Calculated properties

L12 FePt3 (Pm-3m, no. 221) by GAM -> average volume per atom 15.2 Å3/atom; vs experiment: volume 14.42 Å³/atom (diffraction)
Ti4N3 (I4/mmm, no. 139) by r²SCAN+D3(BJ) -> average volume per atom 10.6 Å3/atom
Sc2Te3 (C2/c) by SevenNet-l3i5 (machine-learned potential) -> average volume per atom 30.4 Å3/atom; vs experiment: Sc2Te3 (Fddd): volume 29.41 Å³/atom (298 K, diffraction)
Ti4Ta3CrN6 (C2/m, no. 12) by GGA-PBEsol -> average volume per atom 10.7 Å3/atom